rVV10 predicts that monoclinic C20H14N2S6 (P21/c) has a volume of 11.6 Å3/atom. In experiments on it, the volume is 12.11 Å³/atom (271 K, diffraction). DFT-r2SCAN gives HfZr3Mo2Si4 (Amm2) a volume of 17.0 Å3/atom. DFT-r2SCAN predicts that HfCr2TiN2 (Pm) (remark: doubtful) has a volume of 11.8 Å3/atom. PET-OMat-S (machine-learned potential) predicts that rhombohedral Sc4SeTe2 (R-3m) (-1% biaxial strain in the (11-20) plane) has a volume of 24.3 Å3/atom. rev-vdW-DF2 predicts that LiH3O2 (C2/m) (-0.75% biaxial strain in the (001) plane) has a volume of 7.5 Å3/atom. When unstrained LiH3O2 (C2/m) is measured, the volume is 7.59 Å³/atom (diffraction). DFT (LDA) predicts that monoclinic HfPtSSe3 (Pm) has a volume of 20.4 Å3/atom. HSE06+D3 gives monoclinic Sr2CaBr6 (strontium calcium bromide) (C2/m) (+1.5% uniaxial strain along [001]) a volume of 34.9 Å3/atom. DFT-r2SCAN gives triclinic Mg2Ag3PdAl4 intermetallic (P1) (+1.6% uniaxial strain along [100]) a volume of 17.1 Å3/atom. DFT-PBEsol gives Lu3YO6 (R-3) a volume of 14.1 Å3/atom. MACE-MPA-0 (machine-learned potential) gives rhombohedral V6GaN (vanadium gallium nitride) (R-3) a volume of 12.8 Å3/atom. MACE-MPA-0 (machine-learned potential) gives monoclinic Na2AgAsSeS3 (Cm) a volume of 25.1 Å3/atom. DFT-r2SCAN gives MnN (I4/mmm) (+1% biaxial strain in the (100) plane) a volume of 9.3 Å3/atom. DFT-r2SCAN gives FePtNi4 (Cmmm) (+4.5% biaxial strain in the (100) plane) a volume of 12.1 Å3/atom. DFT-r2SCAN predicts that cubic MgErNi4 intermetallic (F-43m) has a volume of 13.7 Å3/atom. r2SCAN+D3(BJ) gives HfTiS3Se (Pm) a volume of 21.4 Å3/atom. MACE-MPA-0 (machine-learned potential) predicts that monoclinic CaGa4O7 (calcium gallium oxide) (C2/c) (+1.6% uniaxial strain along [100]) has a volume of 14.2 Å3/atom. Experiment gives unstrained CaGa4O7 (C2/c) a volume of 13.36 Å³/atom (diffraction).